Simulation summary

crystal, space group, method, B_0 [GPa], expt.
Li24 Nb7 O32 W1, Cm, r2SCAN, 104, -
N3 Sc1 Y2, Immm, r2SCAN, 180, -
rhombohedral Bi2Se3, R-3m, r2SCAN, 23, "bulk modulus 32.9 GPa (powder, equation-of-state fit)"
Al1 Pd4, P2₁3, r2SCAN+rVV10, 185, -
Al5 Fe6 Ga1, Cmmm, r2SCAN, 140, -
Er4 Pd1 Te3, Cmmm, r2SCAN+rVV10, 64, -
SrLaMnTaO6, Pc, r2SCAN, 149, -
ordered Mg₀.₂₅Cd₀.₅Zn₀.₂₅O, Imma, r2SCAN+rVV10, 166, -
MgHgTe2, I-42d, r2SCAN+rVV10, 41, -
Ta4GaC2, Cmcm, PBEsol, 252, -
LiPdCu, P3m1, r2SCAN, 103, -
Cd8 Cr1 Hg3 Te12, P1, r2SCAN+rVV10, 42, -
C1 Rh2 Y6, P2₁/c, r2SCAN, 65, -
Er1 Ga1 Pd1, Pnma, r2SCAN, 109, -
Ag1 Ca2 O6 Sb1, P2₁/m, r2SCAN, 121, -
Co1 Mn1 O4, Pmc2₁, r2SCAN+U+rVV10, 78, -